First-principles data

| crystal | space group | system | method | remark | result | experiment |
|---|---|---|---|---|---|---|
| anti-K2NiF4-type Sr4P2O | - | +1.5% biaxial strain in the (001) plane | PBE | - | average volume per atom 27.3 Å³ per atom | - |
| cubic BiSb | F-43m, #216 | - | LDA | - | ΔHf 0.34 eV atom⁻¹ | - |
| monoclinic MgSe2O5 | C2/c, #15 | -1.2% uniaxial strain along [001] | PBEsol | - | average volume per atom 13.1 Å³ per atom | - |
| PbBrI | - | sheet | PBEsol | - | lattice parameter a 4.452 Å; average nearest-neighbor distance ⟨dNN⟩ 3.089 Å; thickness excluding van der Waals radii 3.522 Å | - |
| Ta2Si3C5 | I-4m2 | +0.8% biaxial strain in the (001) plane | PBEsol | - | lattice parameter a 3.212 Å; c lattice constant 23.18 Å; volumetric mass density 7.032 g/cc; average nearest-neighbor distance ⟨dNN⟩ 1.950 Å; d_min(Ta–first shell) 2.064 Å; d_max from Ta to its first coordination shell 2.077 Å | - |
| L21 MnRu2Si | - | +1.5% biaxial strain in the (001) plane | PET-OMat-S (machine-learned potential) | - | strain energy 6.538 meV/atom; mean in-plane stress σ∥ (positive = tensile) 5.344 GPa | - |
| trigonal SrSn2Si2 | P-3m1, #164 | +0.75% uniaxial strain along [0001] | LDA | doubtful | N(E) within ~0.2 eV of EF 0.264 states/eV per atom | - |
| τ-MnAl | P4/mmm, #123 | - | PBEsol | - | N(E) within ~0.2 eV of EF 0.545 states/eV per atom; Fermi velocity averaged over the Fermi surface 4.640 10⁵ m/s; near-EF spin polarization -39.68 %; maximum local spin moment 2.277 μB | MnAl (τ, P4/mmm): ordered moment 1.94 μB (for Mn) |
| BaSrTi2O6 | P4/mmm | +1.5% uniaxial strain along [001], other dimensions held | PBE | - | average nearest-neighbor distance ⟨dNN⟩ 2.159 Å; d_min(Sr–first shell) 2.791 Å; d_max from Sr to its first coordination shell 2.820 Å | - |
| cubic SnSi3Ge4 | P-43m, #215 | - | PBE | without LO-TO splitting | highest phonon wavenumber at q = 0 (without LO–TO splitting) 376 1/cm | - |
| orthorhombic Nb2O5 | Pmmn, #59 | - | PET-OMAD-S (machine-learned potential) | - | average volume per atom 13.9 Å³ per atom | Nb2O5 (C2/c): volume 11.91 Å³/atom (diffraction) |
| tetragonal TiNiCoAl | P4mm, #99 | - | PBE | - | direction-averaged ρλ 11.47 10⁻¹⁶ Ω m²; basal-plane ρλ 11.51 10⁻¹⁶ Ω m²; ρλ product along [001] 11.37 10⁻¹⁶ Ω m² | - |
| hexagonal WReS2Se2 | P-6m2, #187 | - | r²SCAN+rVV10 | - | calculated bandgap energy 0.00 eV | - |
| orthorhombic HfTiN2Cl2 | Pmm2, #25 | - | r2SCAN | doubtful | hole effective mass (harmonic mean over directions) 0.438 m0 | - |
| T2-MgAl2C2 | P-3m1 | - | PBE | - | calculated minimum direct band gap 2.970 eV | - |
| Ru3Rh | Pm-3m | - | PBE | without LO-TO splitting | highest phonon wavenumber at q = 0 (without LO–TO splitting) 175 1/cm | - |
| ZnZrF6 | Fm-3m | on the lattice of NiZrF6 | HSE06 | - | calculated minimum direct band gap 8.755 eV | - |
| rock-salt TiN | Fm-3m, #225 | - | MACE-MPA-0 (machine-learned potential) | - | bulk modulus K 242 GPa | bulk modulus 325 GPa (cubic) |
| cubic Ga4As3P | P-43m, #215 | - | CHGNet 0.3.0 (machine-learned potential) | - | average volume per atom 22.9 Å³ per atom | - |
| chalcopyrite AgAlSe2 | I-42d, #122 | -3% biaxial strain in the (100) plane | PBE | - | strain energy 8.145 meV/atom; mean in-plane stress σ∥ (positive = tensile) -1.731 GPa | - |
| monoclinic Ta5NbN3 | Cm, #8 | - | RPBE | doubtful: it includes the strain energy of another functional's geometry | ΔHf -0.81 eV atom⁻¹ | - |
| tetragonal K2CaH2Cl2 | P4/mmm, #123 | on the lattice of K2CaH2Br2 | PBE+D3(BJ) | - | average nearest-neighbor distance ⟨dNN⟩ 2.647 Å; average distance from the Cl site to its first coordination shell 2.719 Å | - |
| cubic K3SbTe4 | I-43m, #217 | - | MACE-MPA-0 (machine-learned potential) | - | bulk modulus K 10 GPa | - |
| tetragonal ZnS | P42/mnm, #136 | - | PBE | - | average volume per atom 21.2 Å³ per atom | ZnS (8-layer polytype, P63mc): volume 19.71 Å³/atom (diffraction) |